First-principles data

HSE06 gives orthorhombic Ga2HfO5 (space group Cmcm) a calculated band gap of 5.17 eV.

HSE06 gives trigonal ordered Ge0.25Si0.75O2 (space group P3_221) a calculated band gap of 6.97 eV.

HSE06 predicts that cubic Y3AsS3 (space group Pm-3m) has a calculated band gap of 1.04 eV.

r2SCAN0 predicts that orthorhombic CsCa23Zr3TaO32 (space group Fmm2) has a calculated band gap of 6.31 eV.

HSE06 predicts that triclinic GdBiV5O14(PO4) (space group P1) has a calculated band gap of 4.10 eV.

r2SCAN predicts that monoclinic ordered Sn0.5Ge0.5O2 (space group P2_1/c) has a calculated band gap of 1.92 eV.

r2SCAN+rVV10 predicts that Cd2BeTe3 (space group Cmc21) has a calculated band gap of 1.94 eV.

r2SCAN gives tetragonal Ni14GaSb (space group P4/mmm) a calculated band gap of 0.00 eV.

r2SCANh predicts that triclinic Sn7Ge15IrO44(AsO4) (space group P1) (spin polarization neglected) has a calculated band gap of 1.94 eV.

HSE06 gives hexagonal Al4SiC4 a calculated band gap of 1.05 eV. In experiments on it, the band gap is 2.5 eV (hexagonal wurtzite-type Al4SiC4, phase modulated spectroscopic ellipsometry).

r2SCAN predicts that tetragonal TaMnNi2Pt4 (space group I4/mmm) has a calculated band gap of 0.00 eV.

HSE06 with spin-orbit coupling gives tetragonal Ag2MgSnSe4 (space group I-42m) a calculated band gap of 0.94 eV.

HSE06 gives Chevrel-phase MgMo3Se4 (space group P-1) a calculated band gap of 1.92 eV.

HSE06 predicts that tetragonal CsNbN2 (space group I-42d) has a calculated band gap of 2.66 eV.

r2SCAN predicts that tetragonal BaSrInTaO6 (space group I-4) has a calculated band gap of 4.83 eV.

r2SCAN+rVV10 gives Nd2As3Se2 (space group C2/m) (remark: 4f levels left out) a calculated band gap of 0.00 eV.